Calculated properties

Formula & Space group & Case & measured & Method & Remark & Result \\
\hline
PtAl$_5$ & #123 & - & - & DFT-LDA & - & N(E) within ~0.2 eV of E$_F$ 0.394 states/eV per atom \\
Ga$_2$NP & #156 & on the lattice of Al2NP & - & DFT (PBEsol) & - & N(E) within ~0.2 eV of E$_F$ 0.080 states/eV per atom \\
CaCu5-type LaCu$_5$ & - & - & - & DFT (r2SCAN) & - & N(E) within ~0.2 eV of E$_F$ 0.639 states/eV per atom \\
NaTl-type LiZn & #227 & - & - & DFT (PBE) & - & N(E) within ~0.2 eV of E$_F$ 0.300 states/eV per atom; mean Fermi speed 10.30 10⁵ m/s; direction-averaged ω$_p$ 8.014 eV; directionally averaged resistivity–mean free path product 8.334 10⁻¹⁶ Ω m² \\
HfTiC & #160 & - & - & DFT (r2SCAN) & - & N(E) within ~0.2 eV of E$_F$ 0.613 states/eV per atom; mean Fermi speed 3.260 10⁵ m/s \\
body-centered cubic Mo & - & - & plasma energy 7.2 eV (295 K, Drude fit); Mo (Im-3m): product of resistivity and mean free path 6.2 10⁻¹⁶ Ω m² (film, 295 K, by Fuchs' model, Fuchs-Sondheimer fit of resistivity against thickness) & DFT (r2SCAN) & - & N(E) within ~0.2 eV of E$_F$ 0.562 states/eV per atom; mean Fermi speed 8.408 10⁵ m/s; direction-averaged ω$_p$ 8.677 eV; directionally averaged resistivity–mean free path product 6.216 10⁻¹⁶ Ω m² \\
Sc$_2$C & #166 & on the lattice of Y2C & - & DFT (PBE) & - & N(E) within ~0.2 eV of E$_F$ 1.310 states/eV per atom; mean Fermi speed 1.848 10⁵ m/s \\
NaAlGa & #129 & on the lattice of NaAlSi & - & DFT (PBEsol) & - & N(E) within ~0.2 eV of E$_F$ 0.381 states/eV per atom; direction-averaged ω$_p$ 5.149 eV; basal-plane Drude plasma energy ħω_p 5.733 eV; intraband plasma frequency ω$_p$ (E ∥ c) 3.713 eV; directionally averaged resistivity–mean free path product 13.32 10⁻¹⁶ Ω m²; in-plane ρλ product 11.31 10⁻¹⁶ Ω m² \\
B2 IrAl & #221 & -0.5% biaxial strain in the (001) plane & - & DFT (r2SCAN) & doubtful & N(E) within ~0.2 eV of E$_F$ 0.216 states/eV per atom; mean Fermi speed 4.069 10⁵ m/s \\
body-centered cubic Nb & - & - & C11 246 GPa (single crystal, 300 K), C12 134.5 GPa (bcc, single crystal, 300 K), C44 28.7 GPa (bcc, 298 K), plasma energy 7.21 eV (from infrared Drude fit, optical) & DFT (r2SCAN) & - & N(E) within ~0.2 eV of E$_F$ 1.439 states/eV per atom; mean Fermi speed 5.866 10⁵ m/s; elastic stiffness constant C$_{11}$ 257.8 GPa; elastic stiffness constant C$_{12}$ 134.7 GPa; elastic stiffness constant C$_{44}$ 14.11 GPa; direction-averaged ω$_p$ 9.270 eV \\
VTaCO & P-6m2 & - & - & RPBE & - & N(E) within ~0.2 eV of E$_F$ 0.659 states/eV per atom; mean Fermi speed 3.091 10⁵ m/s \\
D022-TiGa$_3$ & - & - & - & DFT (PBE) & - & N(E) within ~0.2 eV of E$_F$ 0.374 states/eV per atom; mean Fermi speed 5.402 10⁵ m/s \\
TiMo & #221 & - & - & DFT (PBEsol) & - & N(E) within ~0.2 eV of E$_F$ 1.673 states/eV per atom; mean Fermi speed 4.306 10⁵ m/s \\
4H-Ag & - & -1.5% biaxial strain in the (0001) plane & - & DFT (PBE) & - & N(E) within ~0.2 eV of E$_F$ 0.275 states/eV per atom; mean Fermi speed 13.78 10⁵ m/s; mean in-plane normal stress in the tension-positive convention -2.796 GPa \\
hexagonal MgB$_2$ & - & +1.6% uniaxial strain along [0001] & MgB2 (P6/mmm): plasma energy 6.3 eV (roughly, along c, from the spectral weight below 1.7 eV, at room temperature, by ellipsometry and reflectivity, on a single crystal); unstrained MgB2 (P6/mmm): plasma energy 6.3 eV (in the basal plane, 295 K, ellipsometry and reflectivity) & DFT (r2SCAN) & - & N(E) within ~0.2 eV of E$_F$ 0.218 states/eV per atom; mean Fermi speed 8.694 10⁵ m/s; direction-averaged ω$_p$ 7.026 eV; basal-plane Drude plasma energy ħω_p 7.300 eV; intraband plasma frequency ω$_p$ (E ∥ c) 6.442 eV; directionally averaged resistivity–mean free path product 9.463 10⁻¹⁶ Ω m² \\
NbAs & #194 & - & - & DFT (PBEsol) & - & N(E) within ~0.2 eV of E$_F$ 0.481 states/eV per atom; mean Fermi speed 2.612 10⁵ m/s; Hill shear modulus 64.31 GPa; Hill Young's modulus E$_H$ 170.5 GPa; elastic stiffness constant C$_{11}$ 209.6 GPa; elastic stiffness constant C$_{12}$ 111.1 GPa \\
hexagonal close-packed Y & - & - & shear modulus 25.8 GPa (hcp), Young's modulus 63.5 GPa (hexagonal), C11 77.9 GPa (hcp, single crystal, 300 K), C12 28.5 GPa (hexagonal, single crystal, 298 K, adiabatic) & DFT (PBEsol) & - & N(E) within ~0.2 eV of E$_F$ 1.948 states/eV per atom; mean Fermi speed 2.588 10⁵ m/s; Hill shear modulus 26.68 GPa; Hill Young's modulus E$_H$ 66.18 GPa; elastic stiffness constant C$_{11}$ 77.17 GPa; elastic stiffness constant C$_{12}$ 23.93 GPa \\
TiNbMoRh & #216 & - & - & DFT (PBEsol) & - & N(E) within ~0.2 eV of E$_F$ 0.509 states/eV per atom; mean Fermi speed 3.382 10⁵ m/s; Hill shear modulus 96.32 GPa; Hill Young's modulus E$_H$ 252.6 GPa; elastic stiffness constant C$_{11}$ 398.8 GPa; elastic stiffness constant C$_{12}$ 135.2 GPa \\
RhPtAl$_2$ & #123 & - & - & DFT (r2SCAN) & - & N(E) within ~0.2 eV of E$_F$ 0.369 states/eV per atom; mean Fermi speed 6.170 10⁵ m/s \\
Hf$_2$TiN$_3$ & #164 & on the lattice of Hf2TiC3 & - & DFT (PBE) & - & N(E) within ~0.2 eV of E$_F$ 0.361 states/eV per atom \\
LuRu & #221 & - & - & DFT (PBEsol) & - & N(E) within ~0.2 eV of E$_F$ 1.077 states/eV per atom; mean Fermi speed 4.767 10⁵ m/s; Hill shear modulus 59.31 GPa; Hill Young's modulus E$_H$ 156.0 GPa; elastic stiffness constant C$_{11}$ 237.0 GPa; elastic stiffness constant C$_{12}$ 92.33 GPa \\
BaAl$_4$ & #139 & - & - & DFT (r2SCAN) & - & N(E) within ~0.2 eV of E$_F$ 0.243 states/eV per atom \\
WTiGe$_2$Si$_2$ & #99 & - & - & DFT (PBEsol) & - & N(E) within ~0.2 eV of E$_F$ 0.335 states/eV per atom; Hill shear modulus 133.0 GPa; Hill Young's modulus E$_H$ 316.2 GPa; elastic stiffness constant C$_{11}$ 274.4 GPa; elastic stiffness constant C$_{12}$ 140.6 GPa; elastic stiffness constant C$_{13}$ 86.92 GPa \\
CoAl & #198 & on the lattice of PtAl & - & DFT (PBEsol) & - & N(E) within ~0.2 eV of E$_F$ 1.131 states/eV per atom; spin polarization P close to the Fermi level -42.38 %; maximum atom-resolved spin moment 0.832 Bohr magnetons \\
V & Im-3m & +1.5% biaxial strain in the (110) plane & - & optB88-vdW & - & N(E) within ~0.2 eV of E$_F$ 1.812 states/eV per atom; mean Fermi speed 3.891 10⁵ m/s; E$_{strained}$ − E$_{unstrained}$ 2.017 meV atom⁻¹; mean in-plane normal stress in the tension-positive convention 1.217 GPa \\
Pd$_2$Si & #189 & - & - & DFT-LDA & - & N(E) within ~0.2 eV of E$_F$ 0.224 states/eV per atom \\
bcc Ta & - & +3% biaxial strain in the (001) plane, other dimensions held & unstrained Ta (Im-3m): plasma energy 6.2 eV & DFT (PBEsol) & - & N(E) within ~0.2 eV of E$_F$ 1.400 states/eV per atom; mean Fermi speed 5.662 10⁵ m/s; direction-averaged ω$_p$ 8.492 eV; basal-plane Drude plasma energy ħω_p 8.379 eV; intraband plasma frequency ω$_p$ (E ∥ c) 8.715 eV; directionally averaged resistivity–mean free path product 4.385 10⁻¹⁶ Ω m² \\
L12 LaPd3 & Pm-3m & -3.6% biaxial strain in the (001) plane, other dimensions held & - & DFT (PBE) & doubtful & N(E) within ~0.2 eV of E$_F$ 0.235 states/eV per atom \\
B32 NaIn & - & - & - & AM05+SOC & - & N(E) within ~0.2 eV of E$_F$ 0.244 states/eV per atom; mean Fermi speed 7.113 10⁵ m/s \\
TaSi$_3$C$_4$ & #156 & - & - & DFT-LDA & - & N(E) within ~0.2 eV of E$_F$ 0.297 states/eV per atom \\
HfZrN$_2$ & #129 & - & - & DFT (r2SCAN) & - & N(E) within ~0.2 eV of E$_F$ 0.297 states/eV per atom \\
HfVWC2 & R3m & - & - & DFT (PBEsol) & - & N(E) within ~0.2 eV of E$_F$ 0.320 states/eV per atom; direction-averaged ω$_p$ 4.181 eV; basal-plane Drude plasma energy ħω_p 4.169 eV; intraband plasma frequency ω$_p$ (E ∥ c) 4.206 eV; directionally averaged resistivity–mean free path product 15.47 10⁻¹⁶ Ω m²; in-plane ρλ product 15.47 10⁻¹⁶ Ω m² \\